Simulation summary

With DFT (r2SCAN), we obtain for Rb2CdGeSe4 (space group I-42m) a volume per atom of 30.0 Å³ per atom.

Calculations on Ba3Sm2WO9 (space group Immm) with DFT (r2SCAN) yield a volume per atom of 16.4 Å³ per atom.

With DFT (r2SCAN), we obtain for Li2CaAu3 (space group P63/mmc) a volume per atom of 18.7 Å³ per atom.

Calculations on La4Ga6O15 (space group Ima2) with hybrid DFT (HSE06) yield a volume per atom of 13.6 Å³ per atom. When it is measured, the volume is 13.54 Å³/atom (293 K, diffraction).

With r2SCAN+U, we obtain for Sr5Mn5O13 (space group P4/m) a volume per atom of 12.3 Å³ per atom. Experimentally, it has a volume of 12.29 Å³/atom (293 K, diffraction).

With DFT (r2SCAN), we obtain for Li5ScO4 (space group P2/m) a volume per atom of 8.7 Å³ per atom.

Calculations on Ca3La3GaSi2 (space group P-62m) with r2SCAN+rVV10 yield a volume per atom of 29.5 Å³ per atom.

With DFT (r2SCAN), we obtain for V6SiSb (space group Pm-3) a volume per atom of 13.8 Å³ per atom.

Calculations on AgAlSeS (space group Cc) with hybrid DFT (HSE06) yield a volume per atom of 23.0 Å³ per atom.

With DFT (r2SCAN), we obtain for HfTaAs (space group Pnma) a volume per atom of 17.8 Å³ per atom.

Calculations on Fe4Al3 (space group P1) with DFT (r2SCAN) yield a volume per atom of 12.7 Å³ per atom.

With r2SCAN+rVV10, we obtain for HgIn2Se3 (space group Pmma) a volume per atom of 31.1 Å³ per atom.

With r2SCAN+rVV10, we obtain for Tl3(CO3)F (space group P21) a volume per atom of 17.3 Å³ per atom. When Tl3(CO3)F (P21/m) is measured, the volume is 18.27 Å³/atom (diffraction).

Calculations on Zr3RhN (space group Cmcm) with DFT (r2SCAN) yield a volume per atom of 16.9 Å³ per atom.

With DFT (r2SCAN), we obtain for Rh2WO6 (space group P42/mnm) a volume per atom of 10.8 Å³ per atom.

Calculations on Ba8RuNb7O28 (space group P1) with DFT (r2SCAN) yield a volume per atom of 19.1 Å³ per atom.

With r2SCAN+rVV10, we obtain for Hf2TcIn (space group P4/mmm) a volume per atom of 19.1 Å³ per atom.

Calculations on ordered Ba0.5Ca0.5O (space group R-3m) with DFT (r2SCAN) yield a volume per atom of 17.3 Å³ per atom.

With hybrid DFT (HSE06), we obtain for ordered Cd0.25Zn0.75O (space group I-42m) a volume per atom of 12.9 Å³ per atom.

With DFT (r2SCAN), we obtain for Ti2Co7 (space group Fmmm) a volume per atom of 12.0 Å³ per atom.

With r2SCAN+rVV10, we obtain for Y4C7 (space group P21/c) a volume per atom of 14.4 Å³ per atom.

With DFT (r2SCAN), we obtain for Mg16Cr7AsN24 (space group Pm) a volume per atom of 11.8 Å³ per atom.

With r2SCAN+rVV10, we obtain for SnPOF7 (space group Pbca) a volume per atom of 14.4 Å³ per atom.

With DFT (r2SCAN), we obtain for Sc3Bi2P (space group P-3m1) a volume per atom of 24.0 Å³ per atom.

With r2SCAN+U, we obtain for CeMnTeO6 (space group P-31c) a volume per atom of 13.1 Å³ per atom.

Calculations on TiCo4Ge3 (space group P4/mmm) with DFT (r2SCAN) yield a volume per atom of 12.2 Å³ per atom.

Calculations on α-LiAlH4 with hybrid DFT (HSE06) yield a volume per atom of 11.3 Å³ per atom. Experiment gives it a volume of 11.47 Å³/atom (diffraction).

Calculations on Mn3FeGe2 (space group Ibam) (ISPIN = 1) with r2SCAN+rVV10 yield a volume per atom of 11.9 Å³ per atom.

Calculations on PbNd2Si2S8 (space group Cc) with DFT (r2SCAN) yield a volume per atom of 24.2 Å³ per atom.

With r2SCAN+rVV10, we obtain for Ag2PbTeS2 (space group Imm2) a volume per atom of 27.6 Å³ per atom.

Calculations on TaNi3 (space group P21/m) with DFT (r2SCAN) yield a volume per atom of 12.0 Å³ per atom. In the lab, TaNi3 (Pmmn) shows a volume of 12.34 Å³/atom (diffraction).

With r2SCANh, we obtain for Zn4ThTi5O16 (space group Cm) a volume per atom of 11.5 Å³ per atom.